1. ScRh3 (space group Pm-3m): RPBE formation energy -0.59 eV per atom [experiment: formation enthalpy = -206.8 kJ/mol (powder, direct synthesis calorimetry)]
2. BaV6O11 (space group #194): HSEsol volume 10.6 Å³ per atom
3. AuCu3-type uranium trialuminide: RPBE volume 19.9 Å³ per atom [experiment: volume = 19.23 Å³/atom (diffraction)]
4. YbCl2 (space group Pbca): r²SCAN+rVV10 volume 24.1 Å³ per atom [experiment: volume = 25.61 Å³/atom (diffraction)]
5. gamma-TiAl (space group P4/mmm): PBE isotropic shear modulus 69.6 GPa, isotropic Young's modulus 174 GPa, isotropic Poisson's ratio 0.247, elastic constant C11 201 GPa, elastic constant C12 59.0 GPa, elastic constant C13 85.0 GPa [experiment: TiAl (γ, P4/mmm): shear modulus = 75.7 GPa (298 K), Young's modulus = 175 GPa, Poisson's ratio = 0.238]
6. Sr-122 (SrFe2As2) (space group #139): PBE calculated band gap 0.00 eV
7. B1 lanthanum nitride: PBEsol volume 18.1 Å³ per atom [experiment: volume = 18.50 Å³/atom (diffraction)]
8. bertrandite Be4Si2O7(OH)2: rVV10 calculated least direct gap 5.77 eV
9. PbCl2-type thorium disulfide: HSE06 calculated band gap 1.80 eV
10. pyrite iron(II) disulfide (space group #205): PBEsol isotropic shear modulus 153 GPa, isotropic Young's modulus 360 GPa, isotropic Poisson's ratio 0.173, elastic constant C11 458 GPa, elastic constant C12 45.8 GPa, elastic constant C13 45.8 GPa [experiment: shear modulus = 125.8 GPa (pyrite, isotropic mean value for mineral), Young's modulus = 299.9 GPa (pyrite), Poisson's ratio = 0.16 (295 K, Voigt-Reuss-Hill average of measured elastic constants), C11 = 381.8 GPa (cubic, single crystal), C12 = 32 GPa (single crystal, x-ray thermal diffuse scattering)]
11. BaCuTeF (space group #129): MS2 volume 22.5 Å³ per atom
12. filled skutterudite CaFe4Sb12: vdW-DF2 (remark: in its own antiferromagnetic order) net magnetic moment 0.00 μB per atom
13. CeB4 (space group P4/mbm): r2SCAN formation energy -0.67 eV per atom
14. strontium nitrate (Sr(NO3)2) (space group #205): optB88-vdW volume 13.0 Å³ per atom [experiment: volume = 13.09 Å³/atom (diffraction)]
15. CsTa3O6(SeO3)2 (space group #164): HSE06 lattice constant a 5.540 Å, lattice constant c 10.873 Å [experiment: a = 5.515, c = 10.571 Å (293 K, diffraction)]
16. Hg3Se2Br2 (space group #12): SCAN formation energy -0.40 eV per atom
17. C54 titanium disilicide: RPBE lattice constant a 4.837 Å, lattice constant b 8.325 Å, lattice constant c 8.606 Å [experiment: a = 4.8, b = 8.27, c = 8.55 Å (quoted from Rosenkranz and Frommeyer, on the paper's own axes)]
18. AgPd(IO3)3 (space group #2): revPBE+D3 lattice constant a 7.191 Å, lattice constant b 8.093 Å, lattice constant c 8.677 Å, cell angle α 63.47 degrees, cell angle β 75.86 degrees, cell angle γ 82.11 degrees
19. silicon (Si): PBEsol, Reuss's bound at 300 K, on the crystal relaxed again in that bulk modulus 92 GPa [experiment: bulk modulus = 97.9 GPa (diamond anvil XRD)]
20. hcp lutetium: r2SCAN net magnetic moment 0.58 μB per atom
21. gallium tribromide (GaBr3) (space group #14): HSE06 calculated least direct gap 4.84 eV
22. hcp zinc (space group #194): LAK bulk modulus 77 GPa [experiment: bulk modulus = 61.459 GPa (isothermal)]
23. rhodochrosite (manganese carbonate) (space group #167): revPBE (remark: in its own antiferromagnetic order) net magnetic moment 0.00 μB per atom
24. NdAlGe (space group #109): RPBE volume 23.0 Å³ per atom